Calculated properties

formula, space group, case, theory, remark, result
zinc-blende GeC, F-43m, -, r2SCAN, -, density 5.90 g/cm³; cohesive energy 5.38 eV/atom
Cs2Sb2TeS3, #2, Sn on the Sb site, "derived from HSE06, and from the study of a defect (r2SCAN+rVV10, against HSE06's band edges, with one trapped carrier's self-interaction removed)", -, distance of the dopant's acceptor level from the nearer band edge 0.91 eV
PbS3, #113, -, r2SCAN+rVV10, -, density 5.73 g/cm³; energy above competing phases 86 meV/atom; cohesive energy 3.33 eV/atom
Mg24Zn7TiS32, Pm-3m, -, PBEsol, -, formation energy -1.26 eV per atom
La5Au2Bi3Sb2, #139, -, r2SCAN+D4, -, magnetic moment 0.00 μB per atom
BiSc3S6, #11, H interstitial defect, "the study of a defect (r2SCAN, against HSE06's band edges)", -, "defect's formation energy in mid-gap, under the growth that favours it 1.15 eV"
Cd2Hf3S8, #212, -, r2SCAN+rVV10, -, volume 23.7 Å³ per atom
Sr2TaAs3O12, #162, -, "a hybrid's calculation of manganese's light (HSE06 ΔSCF on r2SCAN+U's structure, scaled to measurement)", -, energy of Mn²⁺'s emission 2.54 eV
CaNiP2O7, #14, -, r2SCAN+U, the magnetic order is undecided, largest atomic moment 1.70 μB; magnetisation 0.09 T; lead of parallel spins over the best other order 0.0 meV per magnetic atom
Zr2Ni6Rh (1 3 0), #12, -, r2SCAN, -, surface energy 2.19 J/m²
Ru2Al2Ge, I4/mmm, -, r2SCAN, -, density 7.98 g/cm³; energy above competing phases 113 meV/atom; cohesive energy 5.24 eV/atom; states at Fermi level 0.11 per eV per atom
Sr15AcCr15AtO64, #81, -, r2SCAN, -, formation energy -2.49 eV per atom